Calculated properties

ilmenite NiTiO3 in R-3 (+1% axial strain in the [0001] direction) was studied in rigid-ion Morse (force field), where its strain energy equals 0.819 meV per atom and its uniaxial stress (tension positive) equals 2.520 GPa.

C4H4N8O2 in P21/c (at 6 GPa) was studied in N12-SX, where its calculated Eg (direct) equals 3.233 eV.

Within SevenNet-0 (machine-learned potential), GaAl4B3Sb8 in Cm (remark: without LO-TO splitting) is found to have a maximum zone-center phonon frequency (no LO-TO splitting) of 496 1/cm.

Ta2WSi3C6 in P3m1 was studied in r2SCAN, where its mean atomic volume equals 12.0 Å³ per atom.

LaRuPbSi in P21/m was studied in HSE06, where its lowest Γ-point phonon frequency excluding acoustic modes (imaginary reported as negative) equals 46.04 1/cm.

Within optB88-vdW, Cs3RhF6 in R-3 is found to have a calculated Eg (direct) of 2.150 eV.

Within r2SCAN, Ti4Rh4Bi3As in P-43m is found to have a mean atomic volume of 19.3 Å³ per atom.

Within MACE-MPA-0 (machine-learned potential), Ir2Ni in Pnma is found to have a mean atomic volume of 13.5 Å³ per atom.

ordered TiSi0.5Ge0.5 in Pmmm was studied in LDA (remark: doubtful: it includes the strain energy of another functional's geometry), where its formation energy per atom equals -0.56 eV/atom.

Within vdW-DF3-opt1, CaAg2GeS4 in I-42m (-1% axial strain in the [001] direction) is found to have an electronic DOS in a window of about ±0.2 eV centered on the Fermi energy of 0.016 states/eV per atom.

Li2TlAsS4 in I-42m (biaxial ε∥ = +0.5%, (100) plane) was studied in HSE06, where its calculated Eg (direct) equals 2.522 eV, its median optical transition energy E_med equals 6.782 eV, its strain energy equals 0.102 meV per atom and its half-trace of the in-plane stress tensor (compression negative) equals 0.195 GPa.

Sc4Pt3In in R-3m was studied in OFR2, where its mean atomic volume equals 18.5 Å³ per atom.

Within r2SCAN+D3(BJ), HfH2S2 in C2/m is found to have a mean atomic volume of 18.9 Å³ per atom.

K2HgSiTe4 in I-42m was studied in PBEsol, where its mean atomic volume equals 32.0 Å³ per atom.

C2H16B9N in P21 was studied in LDA, where its hole effective mass (harmonic mean over directions) equals 2.837 m₀.

Within PBEsol, SrHOCl in P63mc ((11-20)-plane biaxial strain: +2.25%, cell clamped out of plane) is found to have a calculated Eg (direct) of 4.818 eV.

Ag3Cl5 in C2/m (+3% uniaxial strain along [010]) was studied in PET-OMat-S (machine-learned potential), where its strain energy equals 0.475 meV per atom and its uniaxial stress (tension positive) equals 0.190 GPa.

Ti2SiGe3 in C2 was studied in LDA (remark: doubtful: it includes the strain energy of another functional's geometry), where its formation energy per atom equals -0.54 eV/atom.

SrN in C2/m was studied in r2SCAN, where its shortest bond length from N to its first coordination sphere equals 1.219 Å and its longest N–neighbour distance in the first coordination sphere equals 2.637 Å.

ordered Si1.5Ge0.5C in Cmc21 (+0.5% axial strain in the [100] direction) was studied in r2SCAN, where its mean atomic volume equals 13.2 Å³ per atom.

Within PBEsol, La2IrIn8 in P4/mmm (+2% strain along the [110] axis, no transverse cell relaxation) is found to have an electronic DOS in a window of about ±0.4 eV centered on the Fermi energy of 0.415 states/eV per atom, a strain energy of 3.424 meV per atom and a uniaxial stress (tension positive) of 2.183 GPa.

Fe3N2 in R-3c was studied in MS-PBEl, where its mean atomic volume equals 8.6 Å³ per atom.

Al5As4Bi in I-4 was studied in GFN1-xTB (tight binding), where its polycrystalline shear modulus in the Voigt-Reuss-Hill approximation equals 21.26 GPa, its Young's modulus E in the Hill approximation equals 56.34 GPa, its C11 equals 77.60 GPa, its C12 equals 38.89 GPa, its C13 equals 44.37 GPa and its C33 equals 72.05 GPa.

Within r2SCAN, PtZn2Al in P63/mmc is found to have a calculated electronic band gap of 0.00 eV.

Within AM05, NiCu2Al4 in Cmmm (on the lattice of IrCu2Al4) is found to have an electronic DOS in a window of about ±0.2 eV centered on the Fermi energy of 0.204 states/eV per atom.

Within HSEsol, Co3Pt3Cu in Cm is found to have a calculated electronic band gap of 0.00 eV.

C10H24P2O4 in C2/m was studied in rev-vdW-DF2, where its calculated Eg (direct) equals 3.476 eV.

Within PBEsol, rutile SnO2 (biaxial ε∥ = -1.5%, (100) plane) is found to have an electron effective mass of 0.20 m₀. Experimentally, unstrained SnO2 (P42/mnm) has an electron mass of 0.3 m_e (density-of-states).

Within LAK, delta-TaN in Fm-3m (at 2.5 GPa) is found to have a mean atomic volume of 10.8 Å³ per atom. Experimentally, TaN (P6/mmm) at ambient pressure has a volume of 11.31 Å³/atom (diffraction).

Within PBEsol, Co4RuNiAl2 in Cmmm is found to have a mean atomic volume of 11.3 Å³ per atom.

In6S2Te7 in C2/m was studied in r2SCAN, where its mean atomic volume equals 30.6 Å³ per atom.

Within HSE12, Cd2Ga2Sn3 in P1 is found to have an electronic DOS in a window of about ±0.4 eV centered on the Fermi energy of 0.358 states/eV per atom.